At the PBEsol level, CaCuSb in P4/nmm shows a cell volume per atom of 22.1 A^3/atom. In experiments on CaCuSb (P63/mmc), the volume is 23.29 Å³/atom (diffraction).
At the HSE06 level, HfBaSe3 in Cmcm shows a theoretical band gap of 0.95 eV.
At the r2SCAN level, Ga2Au2Pr in P4/nmm shows an incompressibility of 106 GPa.
At the r2SCAN level, Cu4SiS4 in Pnma shows a cell volume per atom of 16.5 A^3/atom.
At the HSE06 level, CaSrSe2 in R-3m shows a theoretical band gap of 2.99 eV.
At the r2SCAN level, MgLi3SiN3 in Pbca shows a magnetic moment per atom of 0.00 μ_B/atom.
At the SCAN level, W2AlO6 in P4_2/mnm shows an E_f of -2.46 eV per atom.
According to HSE06, GaZn3LiO5 in Pna2_1 has a cell volume per atom of 11.5 A^3/atom.
At the r2SCAN level, Be2CuP2N5 in C222_1 shows a G of 147 GPa and an E-modulus of 364 GPa.
According to r2SCAN+U, V3IrO9 in P6_3/mmc has an energy relative to the most stable decomposition products of 23 meV per atom.
According to HSE06, BiPr2LaO4I4 in P4mm (remark: 4f levels left out) has a theoretical lowest direct bandgap of 3.88 eV and a theoretical band gap including spin-orbit coupling of 3.03 eV.
According to r2SCAN, SnOsCo2Sc12Si2 in Immm has a cell volume per atom of 20.3 A^3/atom.
At the HSE06 level, TcHg7Mg8Se8S8 in R3m shows a theoretical band gap of 0.87 eV.
At the r2SCAN level, Sn16MoGe15Si31As in P1 shows a magnetic moment per atom of 0.00 μ_B/atom.
At the r2SCAN level, Ti3Si4Se in I-4m2 shows a cell volume per atom of 15.2 A^3/atom.
At the HSE06 level, orthorhombic perovskite yttrium scandate shows a theoretical lowest direct bandgap of 6.37 eV, a crystallographic density D_x of 4.95 g/cm³ and an energy relative to the most stable decomposition products of 30 meV per atom. Measurements on it find a density of 4.931 g/cm³ (perovskite, from unit-cell volume).
At the r2SCAN level, KSc6Hf2N9 in P-3m1 shows a cell volume per atom of 12.2 A^3/atom.
According to HSE06, CdLa2BaSe5 in I4/mcm has a theoretical lowest direct bandgap of 1.40 eV and a theoretical band gap including spin-orbit coupling of 1.40 eV.
At the r2SCAN level, double perovskite OsSr2LiO6 shows a cell volume per atom of 12.1 A^3/atom.
According to r2SCAN, RbAlO2 (rubidium aluminate) in I-42d has an E_ST(h⁺) of 0.55 eV and a position of the hole polaron level relative to the valence band edge of 1.51 eV.
At the r2SCAN level, Al2OsY in Cmcm shows a cell volume per atom of 19.2 A^3/atom.
According to r2SCAN, AgCu2PS4 in Pmn21 has a G of 28 GPa and an E-modulus of 75 GPa.
According to r2SCAN, ZnRh2Ge in Fm-3m has an incompressibility of 208 GPa.
At the r2SCAN level, Hf5Te4 in I4/m shows a G of 37 GPa and an E-modulus of 98 GPa.
According to r2SCAN+U, NiZnO2 in R-3m has an incompressibility of 202 GPa.
At the r2SCAN+rVV10 level, In2TeO6 (indium tellurate) in P321 shows a crystallographic density D_x of 6.82 g/cm³ and an atomization energy per atom of 4.42 eV per atom.
At the r2SCAN level, Rh3LiO6 in Cm (remark: the magnetic order is undecided) shows a magnetic moment per atom of 0.00 μ_B/atom.
According to r2SCAN, Ti2In2N in R-3m has a crystallographic density D_x of 6.86 g/cm³, an atomization energy per atom of 4.72 eV per atom and a DOS at E_F of 0.556 per eV per atom.
At the r2SCAN level, Hf4Pb2N3 in P-3m1 shows a crystallographic density D_x of 12.72 g/cm³, an atomization energy per atom of 6.31 eV per atom and a DOS at E_F of 0.258 per eV per atom.
According to the study of adsorption in BEEF-vdW (on RPBE's structures), the (113) surface of HfTi2ZnGa6Al2 in Pmmm (slab: large) has a standard deviation of the hydrogen adsorption energy over the BEEF-vdW ensemble of 0.05 eV, a standard deviation of the nitrogen adsorption energy over the BEEF-vdW ensemble of 0.37 eV and a BEEF-vdW ensemble standard deviation of E_ads(H) − E_ads(N) of 0.35 eV.
According to r2SCAN+rVV10, the YCsSe2 (10-11) surface in R-3m has a specific surface energy of 0.55 J m⁻².
At the HSE06 level, stillwellite-type BaBAsO5 shows an E_f of -2.30 eV per atom.